Computed values

ZnMnSe2 (P3m1) was studied in DFT-PBE, where its net moment equals 1.25 μB per atom.
Within DFT-PBE, the point defect Bi_Se in HgCd2S2Se (P3m1) (1 out of 4) (remark: doubtful: the moment doesn't fit the electron count, so bands are partly filled on this k-mesh) is found to have a net spin moment of the cell of 0.667 μB and a largest spin moment on one atom of 0.197 μB.
The (110) facet of zinc-blende ZnSe (d_slab = 12.0 Å) was studied in DFT-PBE, where its surface energy equals 0.32 J/m². When it is measured, the surface energy is 0.6 J/m² ((110) face, fracture energy, fracture experiments).
A sheet of Ti2N2ClBr (R3m) (2 layers) was studied in DFT (LDA) (remark: doubtful), where its ionization potential equals 5.45 eV.
Within DFT-PBEsol, Al4PN3 (P-43m) is found to have a lattice constant a of 4.656 Å.
Within DFT-r2SCAN, Al9CuAg2 (P4/mmm) is found to have a lattice constant a of 3.985 Å and a lattice constant c of 11.97 Å.
Within DFT-PBEsol, the point defect Mo_Ti in Ti2ZrHf2N5 (C2/m) (1 out of 6) is found to have a substitution energy of 2.75 eV.
Ir3Co (Pm-3m) was studied in DFT-PBEsol, where its density equals 20.04 g/cm³, its mean distance to the nearest neighbour equals 2.651 Å, its lattice constant a equals 3.749 Å, its mean distance from Ir to its 12 nearest neighbours equals 2.651 Å and its mean distance from Co to its 12 nearest neighbours equals 2.651 Å.
Within DFT-PBE, rock-salt MgS is found to have a lattice constant a of 5.224 Å, a density of 2.627 g/cm³, a mean distance to the nearest neighbour of 2.612 Å and a shortest distance between two atoms of 2.612 Å. In the lab, MgS (Fm-3m) shows a = 5.203 Å (powder, X-ray diffraction) and a density of 2.68 g/cm³ (pycnometry).
Within PBE+D3(BJ), the neutral point defect Ge_Sn in SnGeO4 (Pnc2) (24-atom supercell, referenced to the pure elements) (remark: doubtful: it includes the strain energy of another functional's geometry) is found to have a defect formation energy of 0.26 eV.
Within rev-vdW-DF2, an atomically thin sheet of 4H-GaSe (number of layers: 2) is found to have an ionization potential of 5.67 eV. Experiment gives GaSe (phase not stated) an ionisation energy of 5.4 eV.
Within DFT-PBEsol, AlBP2 (P-4m2) is found to have a shear modulus (Hill average) of 74.98 GPa, a Young's modulus (Hill average) of 184.9 GPa, a Poisson's ratio (Hill average) of 0.233, a longitudinal speed of sound in a polycrystal of 9.033 km/s, a transverse speed of sound in a polycrystal of 5.331 km/s and an elastic Debye temperature of 702.4 K.
CdPtPd5Li (P4/mmm) was studied in DFT-r2SCAN, where its density of states within about 0.4 eV of the Fermi level equals 0.759 states/eV per atom and its energy of mixing from LiPt6Cd and LiPd6Cd in the P4/mmm structure equals -22.31 meV/atom.
A neutral C vacancy (site 4 of 5) in HfTa3WC5 (Cm) (30-atom cell, from the pure elements) was studied in DFT-PBE, where its defect formation energy equals -0.53 eV.
The point defect Sb_As in AlGaNAs (P3m1) (1 out of 9) was studied in DFT (LDA), where its density of states within about 0.4 eV of the Fermi level equals 0.177 states/eV per atom.
Within DFT (LDA), the (100) facet of ZnHg4Te5 (I-4m2) (d_slab = 7.0 Å) is found to have an ionization potential of 5.16 eV.
CdMg2O3 (Immm) was studied in MACE-MPA-0 (machine-learned potential), where its volume equals 11.1 Å³ per atom.
Within DFT-PBEsol, Sn2CuAu (P-3m1) is found to have a lowest optical phonon at the zone centre (negative if imaginary) of 84.29 cm⁻¹.
The (11-20) facet of NiPd2IrSi2 (P3m1) (d_slab = 7.9 Å) was studied in PET-OMat-S (machine-learned potential), where its surface energy equals 1.61 J/m².
The (11-20) facet of Ga3PAsSb (P3m1) (d_slab = 6.2 Å) was studied in DFT (LDA) (remark: doubtful: it includes the strain energy of another functional's geometry), where its surface energy equals 0.76 J/m².
Within DFT (LDA), an atomically thin sheet of LaCeTeI2 (R3m) (number of layers: 1) is found to have a density of states within about 0.2 eV of the Fermi level of 1.969 states/eV per atom, a spin polarisation near the Fermi level of 73.43 % and a largest spin moment on one atom of 1.014 μB.
Within DFT-PBEsol, the (11-20) facet of h-ScN (P63/mmc) (d_slab = 9.2 Å) is found to have a surface energy of 1.56 J/m².
Ti2SiGeO8 (Immm) was studied in WC, where its calculated band gap equals 1.06 eV.
The (11-20) facet of AlTlPAs (P3m1) (d_slab = 12.3 Å) was studied in WC, where its ionization potential equals 4.74 eV.
Within r2SCAN+D3(BJ), an atomically thin sheet of Bi2Te2Se (remark: doubtful) is found to have an ionization potential of 6.17 eV.
Within HSE06@PBE, an atomically thin sheet of Si3C5 (Cm) (number of layers: 1) (remark: doubtful: the k-points may have missed a band edge, or a crossing of bands) is found to have a calculated band gap of 1.64 eV.
Within revTPSS, the (11-20) facet of HgMgTe2 (R3m) (d_slab = 6.9 Å) is found to have a calculated band gap of 1.44 eV.
The point defect Hg_Ga in GaSrLi3Te4 (P-43m) (1 out of 4) was studied in PBE0 (remark: doubtful), where its net spin moment of the cell equals 1 μB.
Within SevenNet-l3i5 (machine-learned potential), F substituting for O in ilmenite-type LiAsO3 (R-3) (1 in 24) is found to have a substitution energy of -0.74 eV.
The (010) facet of Al2In2BAs5 (Cm) (d_slab = 4.0 Å) was studied in DFT-PBEsol, where its surface energy equals 0.52 J/m².
A neutral Bi-on-Se antisite in a sheet of BiSbSeTe2 (20-atom cell) was studied in DFT-PBEsol, where its work function equals 5.00 eV.
Within DFT-r2SCAN, the (010) facet of PbCa2O4 (Pbam) (d_slab = 4.9 Å) is found to have a surface energy of 1.28 J/m².